{"formula": "Mn6VSi11O30", "sg": "P-1, No. 2", "xc": "r2SCAN+U", "remark": "the magnetic order is undecided", "maximum local magnetic moment [μ_B]": 4.20, "magnetisation μ0M [T]": 0.27, "energy of the lowest non-ferromagnetic order relative to the ferromagnetic state [meV per magnetic atom]": -1}
{"formula": "CoGeO4", "sg": "Cmmm, No. 65", "xc": "r2SCAN", "maximum local magnetic moment [μ_B]": 0.55, "magnetisation μ0M [T]": 0.22, "absolute value of the spin polarization at EF [%]": 100, "energy of the lowest non-ferromagnetic order relative to the ferromagnetic state [meV per magnetic atom]": 6}
{"formula": "Sr6Ru5O18", "sg": "P3", "xc": "r2SCAN", "maximum local magnetic moment [μ_B]": 1.34, "magnetisation μ0M [T]": 0.06, "energy of the lowest non-ferromagnetic order relative to the ferromagnetic state [meV per magnetic atom]": -96}
{"formula": "Ag7V8O24", "sg": "C2, No. 5", "xc": "r2SCAN", "remark": "the magnetic order is undecided", "maximum local magnetic moment [μ_B]": 0.12, "magnetisation μ0M [T]": 0.02, "absolute value of the spin polarization at EF [%]": 87, "energy of the lowest non-ferromagnetic order relative to the ferromagnetic state [meV per magnetic atom]": 3}
{"formula": "Y3Al", "sg": "Cmcm", "xc": "r2SCAN", "maximum local magnetic moment [μ_B]": 0.41, "magnetisation μ0M [T]": 0.00, "absolute value of the spin polarization at EF [%]": 0.00, "energy of the lowest non-ferromagnetic order relative to the ferromagnetic state [meV per magnetic atom]": -92}
{"formula": "Cu21Mn3Si3O12(PO4)5", "sg": "P1, No. 1", "xc": "r2SCAN", "maximum local magnetic moment [μ_B]": 4.00, "magnetisation μ0M [T]": 0.00, "energy of the lowest non-ferromagnetic order relative to the ferromagnetic state [meV per magnetic atom]": -3}
{"formula": "V5Mo2O19", "sg": "Pm, No. 6", "xc": "r2SCAN+U", "remark": "the magnetic order is undecided", "maximum local magnetic moment [μ_B]": 0.48, "magnetisation μ0M [T]": 0.03, "energy of the lowest non-ferromagnetic order relative to the ferromagnetic state [meV per magnetic atom]": 0.0}
{"formula": "AgGeTeO6", "sg": "C2, No. 5", "xc": "r2SCAN", "maximum local magnetic moment [μ_B]": 0.47, "magnetisation μ0M [T]": 0.00, "energy of the lowest non-ferromagnetic order relative to the ferromagnetic state [meV per magnetic atom]": -45}
{"formula": "Co7MnAu8O16", "sg": "C2/m, No. 12", "xc": "r2SCAN+U", "remark": "the magnetic order is undecided", "maximum local magnetic moment [μ_B]": 3.42, "magnetisation μ0M [T]": 0.13, "absolute value of the spin polarization at EF [%]": 100, "energy of the lowest non-ferromagnetic order relative to the ferromagnetic state [meV per magnetic atom]": 2}
{"formula": "Mn2FeRh4Sb", "sg": "P4/mmm", "xc": "r2SCAN", "maximum local magnetic moment [μ_B]": 4.11, "magnetisation μ0M [T]": 0.47, "absolute value of the spin polarization at EF [%]": 8, "energy of the lowest non-ferromagnetic order relative to the ferromagnetic state [meV per magnetic atom]": -8}
{"formula": "Fe2AlB2", "sg": "P4/mbm, No. 127", "xc": "r2SCAN", "maximum local magnetic moment [μ_B]": 1.57, "magnetisation μ0M [T]": 0.79, "absolute value of the spin polarization at EF [%]": 81, "energy of the lowest non-ferromagnetic order relative to the ferromagnetic state [meV per magnetic atom]": 67, "observed": "Fe2AlB2 (orthorhombic Fe2AlB2 type, Cmmm): saturation moment per atom = 0.5 μB (powder, SQUID magnetometry); Fe2AlB2 (Cmmm): ordered moment = 1.3 μB (for Fe, 8 K, neutron powder diffraction)"}
{"formula": "Co2HfAl", "sg": "Fm-3m", "xc": "r2SCAN", "maximum local magnetic moment [μ_B]": 1.17, "magnetisation μ0M [T]": 0.00, "absolute value of the spin polarization at EF [%]": 0.00, "energy of the lowest non-ferromagnetic order relative to the ferromagnetic state [meV per magnetic atom]": -37, "observed": "saturation moment per atom = 0.205 μB"}
{"formula": "FeTi2VO6", "sg": "P1", "xc": "r2SCAN+U", "maximum local magnetic moment [μ_B]": 3.38, "magnetisation μ0M [T]": 0.00, "energy of the lowest non-ferromagnetic order relative to the ferromagnetic state [meV per magnetic atom]": -60}
{"formula": "Ta2VO6", "sg": "P42/mnm, No. 136", "xc": "r2SCANh", "maximum local magnetic moment [μ_B]": 2.15, "magnetisation μ0M [T]": 0.00, "energy of the lowest non-ferromagnetic order relative to the ferromagnetic state [meV per magnetic atom]": -9}
{"formula": "MoIn26P27", "sg": "F-43m, No. 216", "xc": "r2SCAN+rVV10", "maximum local magnetic moment [μ_B]": 1.54, "magnetisation μ0M [T]": 0.03}
{"formula": "HfTi2VO6", "sg": "R3, No. 146", "xc": "r2SCAN", "maximum local magnetic moment [μ_B]": 1.98, "magnetisation μ0M [T]": 0.11, "absolute value of the spin polarization at EF [%]": 100, "energy of the lowest non-ferromagnetic order relative to the ferromagnetic state [meV per magnetic atom]": 19}
{"formula": "Sc2Ti3Ge4", "sg": "Pnma", "xc": "r2SCAN", "maximum local magnetic moment [μ_B]": 0.64, "magnetisation μ0M [T]": 0.16, "absolute value of the spin polarization at EF [%]": 4, "energy of the lowest non-ferromagnetic order relative to the ferromagnetic state [meV per magnetic atom]": 10}
{"formula": "Zr4AgSe2", "sg": "I4/mmm", "xc": "r2SCAN", "remark": "the magnetic order is undecided", "maximum local magnetic moment [μ_B]": 0.08, "magnetisation μ0M [T]": 0.03, "absolute value of the spin polarization at EF [%]": 16, "energy of the lowest non-ferromagnetic order relative to the ferromagnetic state [meV per magnetic atom]": 3}
{"formula": "Ni17CuSn4Te2Se2", "sg": "P4mm, No. 99", "xc": "r2SCAN", "remark": "the magnetic order is undecided", "maximum local magnetic moment [μ_B]": 0.29, "magnetisation μ0M [T]": 0.02, "absolute value of the spin polarization at EF [%]": 6, "energy of the lowest non-ferromagnetic order relative to the ferromagnetic state [meV per magnetic atom]": 0.0}
{"formula": "Sc4Nb4F27", "sg": "P-1, No. 2", "xc": "r2SCAN", "maximum local magnetic moment [μ_B]": 0.77, "magnetisation μ0M [T]": 0.00, "energy of the lowest non-ferromagnetic order relative to the ferromagnetic state [meV per magnetic atom]": -1}
{"formula": "Rb2VSe3", "sg": "Cmcm, No. 63", "xc": "r2SCAN+rVV10", "remark": "the magnetic order is undecided", "maximum local magnetic moment [μ_B]": 1.11, "magnetisation μ0M [T]": 0.06, "energy of the lowest non-ferromagnetic order relative to the ferromagnetic state [meV per magnetic atom]": 0.0}
{"formula": "RuOF2", "sg": "Cc, No. 9", "xc": "r2SCAN", "maximum local magnetic moment [μ_B]": 0.64, "magnetisation μ0M [T]": 0.00, "energy of the lowest non-ferromagnetic order relative to the ferromagnetic state [meV per magnetic atom]": -56}
{"formula": "alpha-Fe2O(PO4)", "xc": "r2SCAN+U", "maximum local magnetic moment [μ_B]": 3.89, "magnetisation μ0M [T]": 0.00, "energy of the lowest non-ferromagnetic order relative to the ferromagnetic state [meV per magnetic atom]": -81, "observed": "ordered moment = 4.22 μB (for Fe, the larger of two iron sites, at 12.1 K)"}
{"formula": "Ta6V13WS38", "sg": "P-3, No. 147", "xc": "r2SCAN", "maximum local magnetic moment [μ_B]": 1.81, "magnetisation μ0M [T]": 0.16, "absolute value of the spin polarization at EF [%]": 39, "energy of the lowest non-ferromagnetic order relative to the ferromagnetic state [meV per magnetic atom]": -6}
{"formula": "Ta3WCo12", "sg": "Im-3m", "xc": "r2SCAN", "maximum local magnetic moment [μ_B]": 0.74, "magnetisation μ0M [T]": 0.39, "absolute value of the spin polarization at EF [%]": 88, "energy of the lowest non-ferromagnetic order relative to the ferromagnetic state [meV per magnetic atom]": 27}
{"formula": "gadolinium niobate", "sg": "C2/c, No. 15", "xc": "r2SCAN", "maximum local magnetic moment [μ_B]": 6.88, "magnetisation μ0M [T]": 0.00, "energy of the lowest non-ferromagnetic order relative to the ferromagnetic state [meV per magnetic atom]": -1}
{"formula": "LiCo3O6", "sg": "C2/m", "xc": "r2SCAN", "maximum local magnetic moment [μ_B]": 0.78, "magnetisation μ0M [T]": 0.00, "energy of the lowest non-ferromagnetic order relative to the ferromagnetic state [meV per magnetic atom]": -8}
{"formula": "MgMnFeH6", "sg": "F-43m", "xc": "r2SCANh", "maximum local magnetic moment [μ_B]": 4.17, "magnetisation μ0M [T]": 0.00, "energy of the lowest non-ferromagnetic order relative to the ferromagnetic state [meV per magnetic atom]": -16}
{"formula": "Mn3AlC", "sg": "Cmcm, No. 63", "xc": "r2SCAN", "maximum local magnetic moment [μ_B]": 2.99, "magnetisation μ0M [T]": 1.61, "absolute value of the spin polarization at EF [%]": 35, "energy of the lowest non-ferromagnetic order relative to the ferromagnetic state [meV per magnetic atom]": 47, "observed": "Mn3AlC (perovskite type, Pm-3m): ordered moment = 1.25 μB (for Mn); Mn3AlC (Pm-3m): saturation moment per atom = 0.726 μB (powder, 77 K, Faraday balance)"}
{"formula": "Pb15MoO16", "sg": "I4mm, No. 107", "xc": "r2SCAN", "remark": "the magnetic order is undecided", "maximum local magnetic moment [μ_B]": 1.82, "magnetisation μ0M [T]": 0.07, "energy of the lowest non-ferromagnetic order relative to the ferromagnetic state [meV per magnetic atom]": 0.3}
{"formula": "ZrMnAl", "sg": "Imma", "xc": "r2SCAN", "maximum local magnetic moment [μ_B]": 3.42, "magnetisation μ0M [T]": 0.53, "absolute value of the spin polarization at EF [%]": 25, "energy of the lowest non-ferromagnetic order relative to the ferromagnetic state [meV per magnetic atom]": 8}
{"formula": "Ti4Co7Si4", "sg": "Fd-3m, No. 227", "xc": "r2SCAN", "maximum local magnetic moment [μ_B]": 0.97, "magnetisation μ0M [T]": 0.32, "absolute value of the spin polarization at EF [%]": 100, "energy of the lowest non-ferromagnetic order relative to the ferromagnetic state [meV per magnetic atom]": 23}